According to B3LYP, CuS2Sc (space group P3m1, trigonal) (+0.8% axial strain in the [0001] direction) has a theoretical band gap of 2.07 eV. Measurements on unstrained CuS2Sc (P3m1) find a band gap of 1.8 eV (optical absorption).
According to HSE06@PBE, NaPF6 (space group Fm-3m) has a theoretical band gap of 9.81 eV.
According to BLYP, AlBaGeH (space group P3m1, trigonal) (ε_biax = -1% in the (0001) plane) has a theoretical band gap of 0.81 eV.
According to r2SCAN+D3(BJ), KH (space group Fm-3m) has a theoretical band gap of 3.90 eV.
According to GFN1-xTB (tight binding), B2NP (space group Amm2, orthorhombic) (uniaxial [100] strain of -4.5%, laterally clamped) has a theoretical band gap of 0.40 eV.
At the HSE06@PBE level, K2CaC2O6 (space group R-3m) shows a theoretical band gap of 6.54 eV.
At the GGA-PBEsol level, antifluorite rubidium sulfide (space group Fm-3m, cubic) shows a theoretical band gap of 1.99 eV.
At the HSE06 hybrid DFT level, zinc-blende cadmium selenide shows a theoretical band gap of 1.59 eV. Measurements on it find a band gap of 1.7 eV (zincblende, 300 K).